* VCo3N (space group Pm-3m, No. 221): DFT-PBE density of states within about 0.4 eV of the Fermi level 1.081 states/eV per atom, spin polarisation near the Fermi level 29.73 %, largest spin moment on one atom 1.254 μB
* Mo: DFT (LDA) volume 15.0 Å³ per atom [expt.: volume = 15.58 Å³/atom (diffraction)]
* NbSSe (space group P63mc), sheet, 2 layers: PBE+D3(BJ) (remark: doubtful) work function 5.86 eV
* Ba3N (space group P-31m), neutral B interstitial, 24-atom cell, Ba-rich: MACE-MPA-0 (machine-learned potential) defect formation energy 0.10 eV
* zinc-blende ScN: r2SCAN+rVV10 energy of formation -1.90 eV per atom [expt.: ScN (cubic, Fm-3m): formation enthalpy = -313.8 kJ/mol (298 K)]
* orthorhombic BaI2 (space group Pnma), Se substituting for I (3-fold site), 12.5% Se: DFT-PBE net spin moment of the cell 1 μB, largest spin moment on one atom 0.426 μB
* SrCaBrCl3 (space group R3m): MACE-MPA-0 (machine-learned potential) (remark: doubtful: the cell and its end members may not have kept one structure) energy of mixing from SrCaCl4 and SrCaBr4 in the R-3m structure 9.279 meV/atom
* monoclinic HfO2 (space group P21/c), (010) surface, 7.8 Å film: DFT-r2SCAN (remark: doubtful: it includes the strain energy of another functional's geometry) surface energy 2.81 J/m²